tetragonal ordered Ba₀.₅Sr₀.₅O (P4/mmm) | PBE0@PBE | calculated band gap 4.55 eV
(010)-oriented monoclinic C4 Hf2 Ti1 W1 surface (C2/m), 4.8 Å film | DFT (PBE) | calculated band gap 0.00 eV
MgLu2Ga (Fm-3m), (110) surface, 7.5 Å film | DFT (PBEsol) | calculated band gap 0.00 eV
TaW (Cmmm), (100) surface, 11.2 Å film | DFT (PBEsol) | calculated band gap 0.00 eV
ordered Si₀.₅Ge₀.₅C, 2D sheet | hybrid DFT (HSE06) | calculated band gap 3.10 eV
AlGaN2 (P4/mmm) | GW (G0W0 from PBE) | calculated band gap 2.39 eV
(100)-oriented tetragonal As1 Ga3 P2 surface (I4̄m2), 5.8 Å film | PW91 | calculated band gap 0.19 eV
tetragonal ordered Hf₀.₇₅Zr₀.₂₅O₂ (I4̄2m) | DFT (PBEsol) | calculated band gap 4.47 eV
Li2Ga2Se3S (Cm) | DFT (r2SCAN) | calculated band gap 0.23 eV
LiO4I (I41/a), sheet, 3 layers | PBE0@PBE | calculated band gap 4.78 eV
triclinic ordered MgAl₀.₂₅In₀.₇₅PO₅ (P1) | DFT (PBEsol) | calculated band gap 3.30 eV
reidite (ZrSiO₄) (I4₁/a), (001) face, 10.5 Å film | HSE06@PBE | calculated band gap 6.27 eV [experimental value: bulk ZrSiO4 (phase not stated): band gap = 6.5 eV (approximate)]
hexagonal Ta1 Te2 (P6₃/mmc), 2D sheet, 1 layer | DFT (PBE) | calculated band gap 0.00 eV [experimental value: bulk Ta1 Te2 (C2/m): band gap = 0 eV (metallic, no gap)]
monoclinic Ge2 S2 Sb2 Te3 (Cm) | mBJ | calculated band gap 0.18 eV
ZrRuSi2 (Pmc21), (010) surface, 7.1 Å film | DFT (PBEsol) | calculated band gap 0.00 eV
zincblende HfC | GW (G0W0 from PBE) | calculated band gap 0.56 eV
(0001)-oriented rhombohedral Ga1 In1 O3 surface (R3̄), 18.8 Å film | PBE+D4 | calculated band gap 1.75 eV [experimental value: bulk Ga1 In1 O3 (β-Ga2O3 type, C2/m): band gap = 3.3 eV (approximate)]
(100)-oriented orthorhombic Cl2 Sr1 surface (Pnnm), 6.6 Å film | HSE06@PBE | calculated band gap 6.41 eV [experimental value: bulk Cl2 Sr1 (Fm-3m): band gap = 7.5 eV (Cl K and L2)]
NaFeAs (P4/nmm), (100) surface, 7.7 Å film | DFT (r2SCAN) (remark: doubtful) | calculated band gap 0.00 eV
monoclinic ordered GeAs₀.₅P₀.₅ (Cm) | PBE0@PBE | calculated band gap 1.13 eV
PbSn4Se5 (I4/mmm), (100) surface, 8.5 Å film | DFT (PBEsol) | calculated band gap 0.65 eV
rhombohedral Bi1 Sb1 Se2 Te1 (R3̄m), 2D sheet, 1 layer | HSE06@PBE | calculated band gap 1.38 eV [experimental value: bulk Bi1 Sb1 Se2 Te1 (tetradymite solid solution, R-3m): band gap = 0.3 eV (77 K, scanning tunneling spectroscopy)]
Bi2 Ca1, slab model of the (001) surface, about 9 Å thick, with Sr for the outermost Ca | DFT (r2SCAN) | calculated band gap 0.00 eV
trigonal Al5 Ga1 N6 (P31m) | DFT-LDA | calculated band gap 3.97 eV
(101̄0)-oriented NiAs-type MgTe surface (P6₃/mmc), 7.3 Å film | HSEsol | calculated band gap 2.19 eV [experimental value: bulk MgTe (phase not stated): band gap = 3.49 eV]
LiAsSe2 (C2/m), (110) surface, 5.4 Å film | DFT (r2SCAN) | calculated band gap 0.93 eV [experimental value: bulk LiAsSe2 (Cc): band gap = 1.11 eV (powder)]
(101̄0)-oriented 2H-ZnS surface, 6.6 Å film | HSE06@PBE | calculated band gap 3.58 eV [experimental value: bulk ZnS (2H, P63mc): band gap = 3.91 eV (2 K, gap at Gamma)]
2H-SnS₂ (P3̄m1), 2D sheet, 2 layers | r²SCAN+rVV10 | calculated band gap 1.90 eV [experimental value: SnS2 (P-3m1): band gap = 2.27 eV (monolayer)]
(010)-oriented monoclinic Co1 F4 Li1 surface (P2₁/c), 9.6 Å film | WC (remark: not the ground state; doubtful: the gap is so narrow that the bands may be crossed or inverted) | calculated band gap 0.02 eV
Cs2Pd3S4 (Fmmm) | PBE0@PBE | calculated band gap 3.12 eV
monoclinic InSe (C2/m), 2D sheet, 2 layers | PBE+D3(BJ) | calculated band gap 1.49 eV [experimental value: InSe (R3m): band gap = 1.39 eV (nanostructure, 7 layers, 300 K, Photoluminescence)]
HfO2 (P42/nmc) | HSE06@PBE | calculated band gap 6.50 eV [experimental value: HfO2 (amorphous): band gap = 5.7 eV (electron energy loss spectroscopy)]